## Sn2GeTe3 in P-3m1, +2% uniaxial strain along [0001], other dimensions held
DFT-r2SCAN results
remark: doubtful
E_strained − E_unstrained: 2.728 meV/atom

## rhombohedral EuFe6Co6B6 in R-3m
PBE+U results
net magnetization: 0.37 μB per atom

## millerite (NiS) in R3m, +2% biaxial strain in the (0001) plane
DFT-PBEsol results
strain component in the direction normal to (0001): -1.507 %

## tetragonal Fe5Co2PdNi2 in P4/mmm
DFT-PBE results
ΔE_f: 0.02 eV atom⁻¹

## hcp Zn, ε_[0001] = +1%, uniaxial
PET-OMat-S (machine-learned potential) results
remark: doubtful: it relaxed to a cell whose proportions differ from the given one's by over 8%
cell volume per atom: 15.1 Å³ per atom
measured: unstrained Zn (P63/mmc): volume 15.21 Å³/atom (diffraction)

## monoclinic Ga3AlN4 in Cm, +3% biaxial strain parallel to (001), zero out-of-plane strain
DFT-PBE results
calculated E_g: 1.56 eV
measured: Al0.25Ga0.75N (alloy): optical gap 4.2 eV (film, nanostructure, 10 K, approximate absorption edge, waveguide layer in GaN quantum dot heterostructure, photoluminescence excitation)

## tetragonal MnNi2Sb in P42/mmc
PET-OMat-S (machine-learned potential) results
remark: not the ground state
v_t (polycrystal): 1.887 km/s
θ_D^el: 261.0 K

## FePt3Ni2 in P2/m
EAM (force field) results
remark: without LO-TO splitting
highest optical phonon frequency at Γ: 243 cm⁻¹